With vdW-DF-cx, we obtain for Cs$_{2}$CdGe$_{3}$Se$_{8}$ [P2$_{1}$2$_{1}$2$_{1}$] a cell volume per atom of 30.4 Å^3/atom. In experiments on it, the volume is 31.10 Å³/atom (293 K, diffraction). With r2SCAN with independent particles and HSE06's gap, where absorption reaches 1 per μm, we obtain for seligmannite (PbCuAsS$_{3}$) (r2SCAN-optimized structure) a calculated E$_{g}$ (optical) of 2.21 eV. Measurements on it find a band gap of 1.33 eV (295 K). With mTASK, we obtain for monoclinic TlGaSe$_{2}$ (r2SCAN+rVV10 optimized structure) a calculated E$_{g}$^dir of 2.59 eV. With HSE06, we obtain for alpha-Cr$_{2}$O$_{3}$ a lattice parameter a of 4.949 Å and a c lattice constant of 13.589 Å. As measured, it has a = 4.96, c = 13.59 Å (corundum).